| crystal | symmetry | system | theory | remark | calculated direct gap Eg,dir [eV] | experiment |
|---|---|---|---|---|---|---|
| Ga5AlN6 | P31m | - | HSE06@PBE | - | 3.585 | - |
| SnSe2 | Fd-3m | - | HSE06@PBE | - | 1.167 | SnSe2 (P-3m1): smallest direct gap 1.62 eV (optical measurement) |
| GeSi2N4 | P21/m | - | revPBE+D3(BJ) | - | 3.941 | - |
| AlBNP | Pmm2 | - | HSE | - | 0.754 | - |
| Na2Bi2SO3 | Imm2 | - | HSEsol | - | 2.144 | - |
| Li4ClI3 | Cm | external pressure of 0.5 GPa | GGA-PBE | - | 4.315 | - |
| NaLiTe2 | P63/mmc | - | optB88-vdW | doubtful: the gap is so narrow that the bands may be crossed or inverted | 0.239 | - |
| CsPbBr2Cl | P4/mmm | - | WC | - | 1.532 | CsPbBr2Cl (alloy, Pnma): band gap 2.59 eV |
| zinc-blende AlAs | - | +2.4% [001] uniaxial strain, lateral dimensions fixed | PBE+D3(BJ) | - | 1.811 | unstrained AlAs (zincblende, F-43m): smallest direct gap 3.03 eV (300 K, excitonic gap, high impurity content, photoluminescence) |
| wurtzite ZnS | P63mc | - | PBE0@PBE | - | 4.359 | band gap 3.91 eV (2H, 2 K, gap at Gamma) |
| TaNbO5 | I4mm | - | HSE | - | 2.649 | - |
| ZrSiC2 | P3m1 | - | HSE06@PBE | - | 1.943 | - |